DFT results

trigonal AlBP₂ [P3m1]
functional: SCAN
atomic volume: 15.8 A^3/atom

rhombohedral Al₃In₂N₄Sb [R3m]
functional: SevenNet-l3i5 (machine-learned potential)
remark: doubtful: it relaxed to a cell whose proportions differ from the given one's by over 8%
atomic volume: 15.4 A^3/atom

Ca2Au4ZnGaIn2 [C222]
functional: HISS
atomic volume: 22.2 A^3/atom

tetragonal GaGe₂Sb [I4̄2d], at 6 GPa
functional: DFT (PBEsol)
atomic volume: 23.7 A^3/atom

tetragonal AgBaNaSe₄V [I4̄]
functional: SevenNet-0 (machine-learned potential)
atomic volume: 28.7 A^3/atom

monoclinic F₄Se₃TeY₄ [Cm]
functional: r2SCAN meta-GGA
atomic volume: 22.0 A^3/atom

tetragonal Al₆Ga₄TaZr [I4̄2m]
functional: DFT (PBEsol)
atomic volume: 17.1 A^3/atom

monoclinic In₄NP₃ [Cm]
functional: DFT (PBEsol)
atomic volume: 22.6 A^3/atom

BaSI [Immm]
functional: r2SCAN meta-GGA
atomic volume: 39.8 A^3/atom

trigonal KLiMgTe₂ [P3m1]
functional: LAK
atomic volume: 32.2 A^3/atom

SrBaNI [P-3m1]
functional: TM
atomic volume: 28.9 A^3/atom

tetragonal AgCu₂Sn [I4̄m2]
functional: PET-OMat-S (machine-learned potential)
atomic volume: 16.2 A^3/atom

hexagonal Mo₂Se₂Te₄W [P6̄m2], -3% biaxial strain in the (0001) plane
functional: DFT-LDA
atomic volume: 22.1 A^3/atom

rhombohedral Hg₄PbS₄Se [R3m]
functional: r2SCAN meta-GGA
atomic volume: 28.3 A^3/atom

AlGa2PAs2 [I-4m2], +1% uniaxial strain along [100]
functional: DFT (PBEsol)
atomic volume: 22.0 A^3/atom

orthorhombic NbRuTa [Fmm2]
functional: HSE06 hybrid DFT
atomic volume: 16.4 A^3/atom

triclinic C₂CuN₂Te₂ [P1̄]
functional: rVV10
atomic volume: 21.6 A^3/atom

LiAgC2 [P-6m2]
functional: r2SCAN meta-GGA
atomic volume: 16.4 A^3/atom

trigonal CHfNbSn [P3̄m1]
functional: rVV10
atomic volume: 17.1 A^3/atom

tetragonal Ga₂NP [P4/mmm], -1.2% biaxial strain in the (001) plane
functional: DFT (PBEsol)
atomic volume: 13.0 A^3/atom

tetragonal Cl₂Cs₂I₂Mg [I4/mmm], -2.25% uniaxial strain along [100]
functional: DFT (PBEsol)
atomic volume: 35.6 A^3/atom

orthorhombic CuMg₃Ni₂ [Cmmm]
functional: PET-OMat-S (machine-learned potential)
atomic volume: 14.5 A^3/atom

β-I₂Pt
functional: r2SCAN meta-GGA
atomic volume: 34.9 A^3/atom

rhombohedral ordered InP₀.₂₅Sb₀.₇₅ [R3m]
functional: r2SCAN meta-GGA
atomic volume: 32.8 A^3/atom

spinel Al₂CdO₄
functional: r2SCAN+rVV10
atomic volume: 10.4 A^3/atom

monoclinic MgNaO₂Rb [C2/c], at 10 GPa
functional: DFT-LDA
atomic volume: 13.5 A^3/atom

KInO2 [P63/mmc]
functional: r2SCAN meta-GGA
atomic volume: 14.5 A^3/atom

rhombohedral CInZr₂ [R3m]
functional: HSE06 hybrid DFT
atomic volume: 18.2 A^3/atom

Cu [Fm-3m]
functional: rSCAN
atomic volume: 11.6 A^3/atom
experimental value: volume = 11.81 Å³/atom (diffraction)

cubic Fe₂InMn [Fm3̄m]
functional: r2SCAN meta-GGA
remark: not the ground state
atomic volume: 14.4 A^3/atom

tetragonal NaO₄RbSe [I4̄]
functional: r2SCAN meta-GGA
atomic volume: 21.7 A^3/atom

monoclinic As₈CaGa₄Sr₅ [C2]
functional: PET-MAD-S 1.6 (machine-learned potential)
atomic volume: 26.5 A^3/atom